{"formula": "MgZn4Se5", "sg": "Cm", "xc": "PET-OMAD-S (machine-learned potential)", "volume [Å³ per atom]": 23.1}
{"formula": "ZrN", "sg": "P63/mmc", "xc": "MACE-MPA-0 (machine-learned potential)", "volume [Å³ per atom]": 12.3, "observed": "ZrN (Fm-3m): volume 11.99 Å³/atom (diffraction)"}
{"formula": "In4GaP3Sb2", "sg": "R3m", "xc": "PET-MAD-S 1.6 (machine-learned potential)", "volume [Å³ per atom]": 28.1}
{"formula": "hcp Cd", "xc": "PET-MAD-S 1.6 (machine-learned potential)", "remark": "doubtful: it relaxed to a cell whose proportions differ from the given one's by over 8%", "volume [Å³ per atom]": 22.3, "observed": "volume 21.59 Å³/atom (diffraction)"}